Calculated properties

[SCAN] Co1 Ni3 Sn2 V2 (Pn-3m, No. 224): net magnetic moment = 0.67 μB/atom
[DFT (PBE)] Co1 Fe3(010) (Cmmm, No. 65), 4.0 Å thick film: net magnetic moment = 2.47 μB/atom
[rSCAN] Fe1 V1 (R-3m, No. 166) (remark: doubtful): net magnetic moment = 0.40 μB/atom; vs experiment: Fe1 V1 (Pm-3m): net moment 0.41 μB/atom (roughly)
[DFT-LDA] vanadium trifluoride (VF3) (R-3c, No. 167): net magnetic moment = 0.50 μB/atom
[LDA (VWN)] Fe1 Ni1, (001)-oriented film, film thickness ~8 Å, {311}-oriented with respect to the parent cubic axes, Ru in place of the outermost Fe: net magnetic moment = 1.01 μB/atom
[DFT (PBEsol)] Co3Fe (Pm-3m), (111) surface, 6.0 Å film: net magnetic moment = 1.86 μB/atom
[PBE+D3(BJ)] C1 O2 V2 (I-4m2, No. 119), 2D sheet, 2-layer slab: net magnetic moment = 0.15 μB/atom
[RPBE] As2 Co2 Sr1(101) (I4/mmm, No. 139), 7.5 Å thick film: net magnetic moment = 0.00 μB/atom
[DFT (PBE)] Heusler FeCo2Ge (Fm-3m): net magnetic moment = 1.37 μB/atom; vs experiment: saturation moment per atom 1.498 μB (polycrystal, saturation magnetization)
[r2SCAN meta-GGA] Heusler MnRh2Ge (Fm-3m), (110) surface, 8.5 Å film: net magnetic moment = 1.16 μB/atom
[DFT (PBE)] NaRuO2 (R-3m): net magnetic moment = 0.25 μB/atom
[DFT (PBEsol)] Fe1 Ga1 Mn1 Pt1(110) (F-43m, No. 216), 4.2 Å thick film: net magnetic moment = 1.71 μB/atom
[DFT (PBE)] Ag1 Al1 Co1 (P3m1, No. 156): net magnetic moment = 0.37 μB/atom
[RPBE] Co1 Ti1 (Pm-3m, No. 221) (remark: doubtful): net magnetic moment = 0.39 μB/atom
[DFT (PBEsol)] CoCu (R-3m), (11-20) surface, 4.9 Å film: net magnetic moment = 0.86 μB/atom
[TPSS] Br2 H4 Mn1 O2 (C2/m, No. 12): net magnetic moment = 0.56 μB/atom